First-principles data

Crystal & Symmetry & System & measured & Method & Remark & Result \\
\hline
GdBN2 & R-3c & (10-11) surface, against: InP & - & band alignment (HSE06, as a correction to r²SCAN+rVV10) & - & barrier for electrons from InP by HSE06 1.68 eV; barrier for holes from InP by HSE06 0.19 eV; limiting barrier from InP by HSE06 0.19 eV \\
hexagonal barium tin nitride (Ba3SnN) & P6_3/mmc & - & - & DFT (r2SCAN) & - & density 5.23 g/cm³; energy above competing phases 13 meV/atom; cohesive energy 3.57 eV/atom; states at Fermi level 0.63 per eV per atom \\
monoclinic calcium aluminum oxide (CaAl4O7) & C2/c & - & - & DFT (r2SCAN) & - & electronic permittivity 2.68; lowest optical vibration at Γ 108 cm⁻¹; highest vibration at Γ, with the longitudinal shift 1007 cm⁻¹ \\
BaNi & R-3m & - & - & r²SCAN+rVV10 & - & volume 31.9 Å³/atom \\
chalcopyrite CdSiAs2 & - & - & formation enthalpy = -74.5 kJ/mol & HSE06+D3 & - & formation energy -0.15 eV/atom \\
1T-RhTe2 & P-3m1 & no spin & RhTe2 (Pa-3): volume = 22.27 Å³/atom (diffraction) & r²SCAN+rVV10 & - & volume 24.0 Å³/atom \\
cubic Fe7Co24Pd intermetallic & Pm-3m & - & - & DFT (r2SCAN) & - & formation energy 0.01 eV/atom \\
monoclinic sodium neodymium platinum oxide (Na2Nd2PtO6) & C2 & - & - & hybrid DFT (HSE06) & 4f levels left out & calculated band gap 3.83 eV \\